We ran r²SCAN+D4 on monoclinic NbWSeS3 (Pm) and found that its volume is 19.6 Å³/atom. When Bi8In3Nb4BO28 (P2/m) (no spin) is calculated with HSE06, the volume is 13.5 Å³/atom. We ran r²SCAN+rVV10 on tetragonal NH4GaF4 (I4/mcm) and found that its volume is 8.6 Å³/atom. When tetragonal SrAg2Sn2 (I4/mmm) is calculated with r2SCAN, the volume is 25.7 Å³/atom. As measured, it has a volume of 25.58 Å³/atom (diffraction). We ran r2SCAN on Ba3SrSb2O9 (P63/m) and found that its volume is 16.4 Å³/atom. Experimentally, Ba3SrSb2O9 (P-1) has a volume of 16.27 Å³/atom (298 K, diffraction). We ran r²SCAN+rVV10 on rhombohedral Tl2SnAs2O6 (R-3m) and found that its volume is 16.0 Å³/atom. We ran r²SCAN+rVV10 on monoclinic Cr3Nb5Se20 (Pm) and found that its volume is 22.0 Å³/atom. When La2Zr2N3 (C2/m) is calculated with r2SCAN, the volume is 17.7 Å³/atom. When AgBiO2 (P21/m) is calculated with r2SCAN, the volume is 17.9 Å³/atom. When tetragonal Zr3Ge2 (P4/mbm) is calculated with r²SCAN+rVV10, the volume is 19.3 Å³/atom. We ran r²SCAN+D4 on rhombohedral PrTh (R-3m) and found that its volume is 33.8 Å³/atom. When monoclinic KAgTeS3 (P2_1/c) is calculated with r²SCAN+rVV10, the volume is 25.9 Å³/atom. We ran HSE06 on triclinic Be7HgSi8As4P12 (P1) and found that its volume is 17.7 Å³/atom. When orthorhombic ScMoSi (Pnma) is calculated with r2SCAN, the volume is 16.9 Å³/atom. We ran r²SCAN+rVV10 on triclinic Tl16Hg7PtTe16 (P1) and found that its volume is 32.7 Å³/atom. We ran r2SCAN on hexagonal Nb3Al (P6_3/mmc) and found that its volume is 17.6 Å³/atom. We ran r²SCAN+rVV10 on cubic Na3OCl (Pm-3m) and found that its volume is 17.6 Å³/atom. In experiments on it, the volume is 18.18 Å³/atom (diffraction). When cubic Tb16IrP15 (Im-3m) is calculated with r2SCAN, the volume is 23.2 Å³/atom. We ran PBEsol on cubic MnFe3Al4 (Im-3m) and found that its volume is 11.7 Å³/atom. We ran r2SCAN on orthorhombic Y3InN (Cmcm) and found that its volume is 22.9 Å³/atom. When monoclinic RbC4N5 (P2_1/c) is calculated with r2SCAN, the volume is 17.3 Å³/atom. As measured, it has a volume of 16.81 Å³/atom (100 K, diffraction). We ran r²SCAN+rVV10 on monoclinic BiO2 (C2/c) and found that its volume is 14.0 Å³/atom. As measured, BiO2 (C2/c) has a volume of 13.98 Å³/atom (diffraction). We ran r2SCAN on orthorhombic Zn2InPN4 (Pmn2_1) and found that its volume is 11.5 Å³/atom. When 1T-TiSe2 is calculated with optB86b-vdW, the volume is 21.4 Å³/atom. When TiSe2 (P-3m1) is measured, the volume is 21.80 Å³/atom (diffraction).